With DFT-LDA, we obtain for VPtS4 in P2/m a volume of 17 Å³/atom. Measurements on Sr2VO4 (I4/mmm) find a volume of 13.22 Å³/atom (diffraction). With PET-OMat-S (machine-learned potential), we obtain for alpha-Sr2VO4 in I4/mmm a volume of 14 Å³/atom. In the lab, unstrained MgAu (Pm-3m) shows a volume of 17.31 Å³/atom (diffraction). Calculations on B2 MgAu (+1.5% biaxial strain in the (111) plane) with EAM (force field) yield a volume of 20 Å³/atom. Calculations on HfCo6Ge6 in P6/mmm (+1.2% biaxial strain in the (0001) plane) with GGA-PBEsol yield a volume of 13 Å³/atom. With SevenNet-0 (machine-learned potential), we obtain for CuAl2-type In2Cu in I4/mcm a volume of 20 Å³/atom. With rev-vdW-DF2, we obtain for ZnPbO2 in P4mm (+1.6% uniaxial strain along [110]) a volume of 16 Å³/atom. With DFT-LDA, we obtain for Rb2TlScBr6 in Fm-3m (at 8 GPa) a volume of 29 Å³/atom. In experiments on GaN (P63mc), the volume is 11.52 Å³/atom (diffraction). Calculations on GaN in P63/mmc with DFT-LDA yield a volume of 15 Å³/atom. With GGA-PBE, we obtain for WMoO6 in P4/mmm a volume of 14 Å³/atom. Calculations on Pt2Al3 in P-3m1 with PW91 yield a volume of 16 Å³/atom. When unstrained ZnSiO3 (C2/c) is measured, the volume is 11.05 Å³/atom (diffraction). Calculations on ZnSiO3 in Ibam (+0.5% uniaxial strain along [010]) with SevenNet-0 (machine-learned potential) yield a volume of 14 Å³/atom. With r²SCAN, we obtain for TaW3Mo2 in Cm (-1% uniaxial strain along [010]) a volume of 16 Å³/atom. Calculations on Cd2SSe in P-4m2 with DFT-LDA yield a volume of 25 Å³/atom. With SevenNet-l3i5 (machine-learned potential), we obtain for WCo2Ni2Si7 in R3m (+1% biaxial strain in the (0001) plane) a volume of 14 Å³/atom. As measured, IrO2 (P42/mnm) has a volume of 10.68 Å³/atom (diffraction). Calculations on rutile-type IrO2 with DFT-LDA yield a volume of 10 Å³/atom. With PET-OMAD-S (machine-learned potential), we obtain for HfTi3N2 in Pmn21 (+2.4% biaxial strain in the (001) plane) a volume of 13 Å³/atom. Measurements on unstrained CoIn3 (P42/mnm) find a volume of 20.68 Å³/atom (diffraction). With GGA-PBEsol, we obtain for CoIn3 in P42/mnm (+1.5% biaxial strain in the (001) plane) a volume of 20 Å³/atom. With PET-OMAD-S (machine-learned potential), we obtain for TaVS5 in I4mm a volume of 31 Å³/atom. Calculations on Zr8Mo4CN3 in P-3m1 with GGA-PBEsol yield a volume of 16 Å³/atom. Calculations on Cd5Hg3Te8 in Pm (Pm order with 50% unlike pairs) with Stillinger-Weber (force field) yield a volume of 34 Å³/atom. With PBE+U, we obtain for LiCoMoO4 in P4122 a volume of 11 Å³/atom. With GGA-PBEsol, we obtain for NbMo5N6 in C2/m (+1.5% uniaxial strain along [001]) a volume of 10 Å³/atom. Calculations on GaBP2 in P-4m2 with GGA-PBEsol yield a volume of 15 Å³/atom. Measurements on unstrained WP (Pnma) find a volume of 14.39 Å³/atom (diffraction). With GGA-PBEsol, we obtain for WP in P-6m2 (-3% biaxial strain in the (0001) plane) a volume of 14 Å³/atom.